{"compound": "ordered HgS0.6Se0.4", "space_group": "No. 166", "method": "MACE-MPA-0 (machine-learned potential)", "atomic volume [Å³ per atom]": 23.0}
{"compound": "Nb1 O6 Pb2 Ru1", "space_group": "No. 123", "system": "(001) plane strained biaxially by +1%", "method": "MACE-MPA-0 (machine-learned potential)", "atomic volume [Å³ per atom]": 13.7}
{"compound": "ordered Ta1.5Nb0.5O5", "space_group": "No. 25", "system": "(001) plane strained biaxially by +0.5%", "method": "DFT-PBEsol", "average electron effective mass [m_0]": 0.56}
{"compound": "Y3NiAlS7", "space_group": "P63", "system": "-1% biaxial strain in the (0001) plane", "method": "DFT-PBE", "remark": "not the ground state; doubtful", "length of lattice vector c [Å]": 6.180, "minimum distance from Ni to its nearest neighbors [Å]": 2.425, "longest Ni–neighbour distance in the first coordination sphere [Å]": 2.458, "perpendicular strain ε_⊥ along the (0001) normal [%]": 0.973}
{"compound": "Au2 In1 Pd1 Sn4", "space_group": "No. 10", "system": "+1.5% biaxial strain parallel to (001), zero out-of-plane strain", "method": "DFT-r2SCAN", "calculated bandgap [eV]": 0.00}
{"compound": "Co1 Er1 K1 S3", "space_group": "No. 63", "method": "DFT-PBE", "formation enthalpy [eV atom⁻¹]": -1.55}
{"compound": "Mo1 S4 Zr1", "space_group": "No. 187", "method": "PBE+D3(BJ)", "remark": "doubtful", "density of states within about 0.2 eV of the Fermi energy [states/eV per atom]": 0.172}
{"compound": "Ba2 Hf1 Mn1 O6", "space_group": "No. 123", "method": "BLYP", "remark": "not the ground state", "electronic DOS g(E_F) [states/eV per atom]": 0.136, "spin polarization near E_F [%]": 99.94, "largest single-site spin moment (m_max) [μ_B]": 2.674}
{"compound": "stannous telluride (SnTe)", "space_group": "No. 194", "method": "optB88-vdW", "density of states within about 0.2 eV of the Fermi energy [states/eV per atom]": 0.112, "structural energy difference relative to the Cmcm form [meV/atom]": 23.02}
{"compound": "Ca2 La1", "space_group": "No. 227", "method": "PET-OMAD-S (machine-learned potential)", "remark": "without LO-TO splitting", "maximum zone-center phonon frequency (no LO-TO splitting) [1/cm]": 326}
{"compound": "Ge2 Ni1 Pt1", "space_group": "No. 31", "system": "uniaxially strained by -2% along [010]", "method": "PET-OMat-S (machine-learned potential)", "atomic volume [Å³ per atom]": 15.5}
{"compound": "CdZn3S4", "space_group": "P4mm", "method": "DFT (LDA)", "atomic volume [Å³ per atom]": 20.0}
{"compound": "B2 caesium chloride", "experiment": "volume 34.84 Å³/atom (diffraction)", "method": "DFT-PBE", "atomic volume [Å³ per atom]": 37.2}
{"compound": "C2 Ga1 Ta1", "space_group": "No. 186", "method": "PBE0", "calculated bandgap [eV]": 1.77}
{"compound": "Ti1 W1", "space_group": "No. 65", "system": "(001) plane strained biaxially by -3%", "method": "DFT-PBEsol", "longest W–neighbour distance in the first coordination sphere [Å]": 2.745, "perpendicular strain ε_⊥ along the (001) normal [%]": 3.289}
{"compound": "indium(II) selenide (InSe)", "system": "free-standing 2D crystal, ε_biax = +2.4% in plane", "method": "vdW-DF-C09", "calculated direct band gap [eV]": 1.373}
{"compound": "Nb1 S2 Ta1 Te2", "space_group": "No. 187", "system": "(0001) plane strained biaxially by -1.5%", "method": "PBE+D3(BJ)", "a-axis lattice constant [Å]": 3.393, "length of lattice vector c [Å]": 12.43, "calculated density [g/cm^3]": 7.945, "⟨d_NN⟩ [Å]": 2.625, "minimum distance from Te to its nearest neighbors [Å]": 2.768, "longest Te–neighbour distance in the first coordination sphere [Å]": 2.768}
{"compound": "B1 lithium chloride", "system": "(001) plane strained biaxially by +2%", "method": "r2SCAN+D3(BJ)", "ΔE vs. the undeformed cell [meV/atom]": 2.573, "mean biaxial stress (tension positive) [GPa]": 1.327}
{"compound": "MnFe2Ni3", "space_group": "P4/mmm", "method": "DFT-PBEsol", "magnetic moment per atom [μ_B/atom]": 1.29}
{"compound": "hcp copper", "space_group": "No. 194", "system": "(0001) plane strained biaxially by +2%", "method": "DFT-PBEsol", "remark": "without LO-TO splitting", "maximum zone-center phonon frequency (no LO-TO splitting) [1/cm]": 258}
{"compound": "B2 Hf1 Ta1", "space_group": "No. 123", "method": "MACE-MPA-0 (machine-learned potential)", "formation enthalpy [eV atom⁻¹]": -0.56}
{"compound": "wurtzite gallium monoarsenide", "space_group": "No. 186", "system": "(0001) plane strained biaxially by +1.5%", "experiment": "unstrained GaAs (F-43m): band gap 1.4 eV (300 K)", "method": "DFT-HSE06", "calculated direct band gap [eV]": 0.870}
{"compound": "ordered HgS0.25Se0.75", "space_group": "No. 6", "method": "Stillinger-Weber (force field)", "atomic volume [Å³ per atom]": 27.3}
{"compound": "Ge3 La1 Rh1", "space_group": "No. 107", "system": "(110) plane strained biaxially by -2.4%", "method": "DFT-r2SCAN", "density of states within about 0.2 eV of the Fermi energy [states/eV per atom]": 0.331, "ΔE vs. the undeformed cell [meV/atom]": 13.63, "mean biaxial stress (tension positive) [GPa]": -4.638}